Calculated properties

| Crystal | Space group | expt. | Method | Result |
|---|---|---|---|---|
| orthorhombic hafnium silicide (HfSi) | Cmmm, orthorhombic | HfSi (Pnma): volume = 16.97 Å³/atom (diffraction) | PBE | volume per atom 17.7 Å³ per atom |
| tetragonal zirconium niobium oxide (ZrNbO4) | P4/mmm, tetragonal | - | PBEsol | unit cell dimension a 3.552 Å; cell parameter along the c axis 4.971 Å; ρ_calc 6.570 g/cc; average nearest-neighbor distance 2.157 Å; shortest O nearest-neighbour distance 2.151 Å; first-shell O bond distance (max.) 2.543 Å |
| hexagonal HfTaNi6 intermetallic | P-6m2, hexagonal | - | PBE | average DOS within approximately ±0.2 eV of the Fermi level 0.462 states/eV per atom |
| KZn4As3 | P4/mmm | - | HSE06 | calculated lowest direct bandgap 0.817 eV |